Crystal; Space group; System; Method; Result; measured
Ni2PtSi4; No. 166; at p = 9 GPa; MACE-MPA-0 (machine-learned potential); cell volume per atom 13 Å3/atom; -
Ir4Pt2NiRhAl4; I4mm; -; PBEsol; K0 246 GPa; -
RbCsC2N2; No. 25; -; HSE06; cell volume per atom 30 Å3/atom; -
ZnHg2Cd2S5; No. 160; -; r²SCAN; formation energy from the elements -0.6 eV per atom; -
AlYN2; No. 156; -; PET-OMAD-S (machine-learned potential); "c44 14.22 GPa; Poisson's ratio (Hill) 0.400; longitudinal sound velocity vl (polycrystalline) 6.174 km s⁻¹; shear sound speed (polycrystalline) 2.525 km s⁻¹; Debye characteristic temperature from elastic data 352.2 K"; -
Na3HF2; No. 164; -; HSE06; CBM effective mass 0.55 m₀; -
TlSbF4; C2; +1% biaxial strain in the (001) plane; r²SCAN; computed bandgap energy 4.4 eV; -
B20 AlPt; -; -0.8% (111) biaxial strain; SCAN; computed bandgap energy 0.0 eV; unstrained AlPt (P213): band gap 0 eV (a metal, no gap)
LiYTe2; P4/mmm; -; PET-MAD-S 1.6 (machine-learned potential); cell volume per atom 29 Å3/atom; -
AuAgBeGeO4; No. 82; -; r2SCAN+D3(BJ)-ATM; cell volume per atom 12 Å3/atom; -
PbCdAg2S2Se2; No. 42; -; LDA; mean density of states in a window of roughly ±0.2 eV centred on EF 0.284 states/eV per atom; -
Na2LaBiSe2S2; P2/m; -; r²SCAN; "ρ 4.857 g/cm^3; mean nearest-neighbor separation 2.922 angstrom; cell length a 7.259 angstrom; b lattice parameter 4.219 angstrom; unit-cell parameter c 7.277 angstrom; angle β between the conventional lattice vectors a and c 109.1 deg"; -